Simulation summary

GaAlS3 (R3m, rhombohedral) | r²SCAN+rVV10 | exfoliation energy 24.6 meV Å⁻²
PbSiC2 (P3m1, trigonal) | DFT (r2SCAN) | static relative permittivity εr screening a point charge 14.2
MgPdSe (F-43m) | DFT (r2SCAN) | magnetic moment 0.00 Bohr magnetons per atom
SrAl2Te4 (Fddd) | hybrid DFT (HSE06) | computed Eg^dir 2.48 eV | computed band gap in the presence of spin-orbit coupling 2.26 eV
(110)-oriented WFeGe surface (F-43m, cubic), spin polarization neglected | DFT (r2SCAN) | surface energy per unit area 2.94 J m⁻²
BAs (boron monoarsenide) (P63mc, hexagonal), hydrogen interstitial | r²SCAN+rVV10, against HSE06's band edges | deepest defect level measured from the nearest band edge 0.92 eV | donor transition level below the conduction band minimum 1.26 eV | acceptor level above the VBM 0.92 eV | E_f(H_i⁺, EF = E_VBM) 2.44 eV
MgTe (magnesium telluride) (P-3m1, trigonal) | G0W0 with spin-orbit coupling | computed band gap 3.46 eV; vs expt.: MgTe (F-43m): band gap = 3.5 eV (quoted in the Experimental column of Table 1)
Ni3CuAl4 (Im-3m), (211) surface, no spin | DFT (r2SCAN) | electron work function 4.71 eV